Calculated properties

Crystal & Symmetry & Case & Theory & Remark & Result & lab value \\
\hline
ε-InAu3 & - & Cd_In center, 25% Cd substitution & r²SCAN & - & near-Fermi-level density of states (DOS, window half-width ≈ 0.4 eV) 0.297 states/eV per atom & - \\
ordered Cd0.5Hg0.5S0.5Te0.5 & P3m1 & neutral V_Hg center, supercell size: 36 atoms & GGA-PBE & - & average outward breathing displacement of the defect's nearest neighbours -0.028 angstrom; maximum atomic displacement in the host lattice 0.257 angstrom & - \\
ordered Sn0.5Ge0.5S0.5Se1.5 & P3m1 & neutral S_Sn center, 24-atom cell, chemical potentials of the pure elements & r²SCAN & doubtful: it includes the strain energy of another functional's geometry & ΔEf 2.82 eV & - \\
MgZnO2 & P3m1 & N substituting for O (next to 3 Mg and 1 Zn), 1 in 18 & GGA-PBE & - & total magnetic moment per cell 1 Bohr magnetons; max. atomic spin moment ms 0.459 Bohr magnetons & - \\
Al2SeS & P-6m2 & Sb substituting for Se, under -2.25% of biaxial strain in the (0001) plane, 1 in 8 & PBE+D3 & doubtful: the moment doesn't fit the electron count, so bands are partly filled on this k-mesh & total magnetic moment per cell 0.556 Bohr magnetons; max. atomic spin moment ms 0.137 Bohr magnetons & - \\
3R-GaSe & - & 2D sheet, thickness of 4 layers & PBE+D3(BJ) & doubtful & ionization potential 5.24 eV & GaSe (P-6m2): ionisation energy = 5.4 eV (ultraviolet photoemission in ultrahigh vacuum) \\
PbSnGe2Si2 & Cm & - & GGA-PBEsol & - & near-Fermi-level density of states (DOS, window half-width ≈ 0.4 eV) 0.087 states/eV per atom; energy of mixing ΔE_mix (reference states: SnGeSi and PbGeSi, both in space group Cm) 5.807 meV/atom & - \\
Cr2Rb3Cl9 & P63/mmc & Re_Cr center, substituted fraction x = 1/4 & HSE06 & - & calculated E_LUMO − E_HOMO 1.444 eV; total magnetic moment per cell 11 Bohr magnetons; max. atomic spin moment ms 2.943 Bohr magnetons & - \\
Al2Ga & Immm & (001) facet, t_film = 17.4 Å & r²SCAN & doubtful: it includes the strain energy of another functional's geometry & E_surf 1.05 J m⁻² & - \\
HfTiCN & R3m & Ta_Hf center, substituted fraction x = 1/7 & TPSS & doubtful: it includes the strain energy of another functional's geometry & substitution energy E_sub 1.03 eV & - \\
AlIn2Sb3 & P3m1 & Ge_In center (site 2 of 2), 25% Ge substitution & r²SCAN & - & a 4.568 angstrom; unit-cell edge length c 10.85 angstrom; average nearest-neighbor distance at the 4-coordinate dopant site 2.704 angstrom; atomic volume change ΔΩ/Ω0 -1.705 % & - \\
vacancy-ordered double perovskite PtK2Br6 & Fm-3m & (111) facet, t_film = 18.3 Å & PW91 & - & E_vac − E_CBM 5.13 eV & - \\
GeBi2Te4 & - & neutral Bi_Ge center in a sheet, +3% in-plane biaxial strain, 28-atom supercell, referenced to the pure elements & MACE-MPA-0 (machine-learned potential) & - & ΔEf -0.45 eV & - \\
SrBa2P2O8 & R-3m & neutral V_Ba center, supercell size: 26 atoms & PBE0 & - & calculated largest eigenvalue gap in the neighborhood of the Fermi level 5.673 eV; total magnetic moment per cell 2 Bohr magnetons; max. atomic spin moment ms 0.311 Bohr magnetons & - \\
HfGeSi4N8 & I-4 & - & PET-MAD-S 1.6 (machine-learned potential) & - & VRH shear modulus G 88.30 GPa; Young's modulus (Voigt–Reuss–Hill average) 234.5 GPa; maximum zone-centre phonon frequency ω_max of the modelled cell 960.6 cm^-1; Poisson's ratio (Hill) 0.328; vL (polycrystal) 8.084 km/s; speed of sound (shear waves, polycrystal) 4.090 km/s & - \\
ordered Hf0.5Zr0.5MoW & Imm2 & - & optB88-vdW & - & near-Fermi-level density of states (DOS, window half-width ≈ 0.4 eV) 0.552 states/eV per atom & - \\
HfCu2P2 & P-3m1 & (0001) facet, t_film = 12.2 Å & GGA-PBEsol & - & E_surf 0.77 J m⁻² & - \\
Pb7S6Se & C2/m & (100) facet, t_film = 8.6 Å & r2SCAN+rVV10 & - & E_surf 0.57 J m⁻² & - \\
ordered In0.5Ga0.5Sb & Cm & Pb_Ga center (6-fold site), substituted fraction x = 1/8 & r²SCAN & - & substitution energy E_sub -0.02 eV & - \\
NbZrO4 & P-4m2 & - & GGA-PBEsol & - & a 3.558 angstrom; unit-cell edge length c 5.061 angstrom; density ρ 6.431 g cm⁻³; mean distance to the closest neighbouring atom 2.057 angstrom; average bond length from Zr to its 4 closest atoms 2.072 angstrom & - \\
Cd4SeS3 & P-43m & - & GGA-PBEsol & - & maximum zone-centre phonon frequency ω_max of the modelled cell 276.1 cm^-1; energy of mixing ΔE_mix (reference states: CdS and CdSe, both in space group F-43m) 4.479 meV/atom & - \\
Rh & Fm-3m & (111) surface, 15.3 Å film & revPBE & doubtful: the k-mesh, or the interpolation on it, may be too coarse & near-Fermi-level density of states (DOS, window half-width ≈ 0.2 eV) 1.403 states/eV per atom & - \\
Mg2SnGeO6 & R3 & - & MACE-MPA-0 (machine-learned potential) & - & formation energy from the elements -2.25 eV/atom & - \\
RuTiCaSrO6 & Pmmm & - & GGA-PBEsol & - & mean atomic volume 11.6 Å3/atom & - \\
AlScY2O6 & R3 & neutral V_Y center (site 2 of 2), 40-atom cell, chemical potentials of the pure elements & GGA-PBEsol & - & ΔEf 12.69 eV & - \\
SbVC2 & R3m & neutral Vac_C center (4-fold site), 28-atom cell, chemical potentials of the pure elements & GGA-PBE & - & ΔEf -0.53 eV & - \\
2H-AlP & - & (10-10) facet, t_film = 13.3 Å & LDA & - & mean distance to the closest neighbouring atom 2.321 angstrom; z_max − z_min of the slab's atomic positions 11.49 angstrom; shortest nearest-neighbor distance 2.244 angstrom & - \\
WNbTe4 & Pmn21 & 2D sheet, 1L & PBE+D3(BJ) & - & formation energy from the elements -0.13 eV/atom & - \\
ordered Cd0.5Zn0.5Te & P3m1 & (11-20) facet, t_film = 8.8 Å & r²SCAN & - & ionization potential 5.65 eV & - \\
CuAu-ordered GaAlAs2 & P-4m2 & - & r²SCAN & - & bulk modulus B0 74 GPa & - \\
HfNbC2 & R-3m & N substituting for C, 1 in 14 & GGA-PBE & - & a 3.216 angstrom; unit-cell edge length c 15.81 angstrom; average nearest-neighbor distance at the 6-coordinate dopant site 2.296 angstrom; atomic volume change ΔΩ/Ω0 -0.323 % & - \\
SnSi2CGe2 & P3m1 & P substituting for C, 1 in 4 & r²SCAN & - & a 3.867 angstrom; unit-cell edge length c 9.389 angstrom; average nearest-neighbor distance at the doped site 2.259 angstrom; atomic volume change ΔΩ/Ω0 4.119 % & - \\